Computed values

When Al4LaBa (P6/mmm) is calculated with DFT-r2SCAN, the average volume per atom is 28.6 Å3/atom. When perovskite BaZrS3 (Pnma) is calculated with r²SCAN+rVV10, the average volume per atom is 24.3 Å3/atom. We ran DFT-HSE06 on CdSiO3 (cadmium metasilicate) (R-3) and found that its calculated smallest direct gap is 4.31 eV. In the lab, CdSiO3 (P21/c) shows a band gap of 5.1 eV (powder, 10 K, synchrotron UV-VUV luminescence excitation edge). We ran RPBE on delafossite-type CuNdO2 (compare: mixture) (remark: 4f levels left out) and found that its GGA-RPBE atomic volume is 18.07 Å3/atom and its energy of formation E_f at the RPBE level is -2.127 eV atom⁻¹. Experimentally, it has a volume of 16.99 Å³/atom (diffraction). We ran DFT-PBE on antiperovskite InCe3N and found that its magnetic moment is 0.48 μB/atom. We ran PET-MAD on a (001)-oriented Zn2MgCa2 surface (P4/mbm) and found that its NH3 dissociation TS energy from a machine-learning potential on structures it optimized is 0.18 eV, its MLIP molecular adsorption energy of NH3 (MLIP-relaxed structures) is -0.66 eV and its MLIP energy of adjacent coadsorbed NH3 fragments (MLIP-relaxed structures) is -1.74 eV. When KGeBr3 (potassium germanium bromide) (R3c) is calculated with DFT-HSE06, the calculated band gap is 2.33 eV. When the OV⁰ defect in cubic SiC with one carbon atom in a back position at a strain of (+1.4, +1.4, −0.6)% is calculated with ΔSCF r²SCAN, the ZPL position is 0.9450 eV. We ran VASP (PBEsol) on CuAlO2 (dopant: Mg, doping density: 10^16.6/cm³, growth: 1080 °C at anion share 0.6 and Cu share 1) (remark: in holes, at the solubility limit) and found that its log10 of the doping limit in cm⁻³ is 20.70. We ran HSE (25% exact exchange in Si, 33% in Ge) defect energies with mass action on Ge with 5% Si, doped with 10^19.9 cm⁻³ Ga, grown at 850 °C and found that its log₁₀ of the valence-band hole concentration in cm⁻³ is 19.90. When UO2Br2 (uranyl bromide) (Pnma) is calculated with DFT-r2SCAN, the formation energy per atom is -2.38 eV atom⁻¹. In the lab, UO2Br2 (phase not stated) shows a formation enthalpy of -276.6 kcal/mol (298 K). We ran DFT-PBE on the Σ5(310) symmetric tilt grain boundary of Au doped with Ca and found that its boundary energy σGB is -0.250 J/m^2, its interfacial work of separation is 1.81 J/m^2, its energy of segregation of the least tightly bound solute is -1.15 eV and its GB expansion is 1.20 angstrom.